Calculated properties

Crystal	Theory	Calculated smallest direct gap [eV]	measured
β-BeO	GGA-PBEsol	6.952	BeO (wurtzite, P63mc): band gap 10.6 eV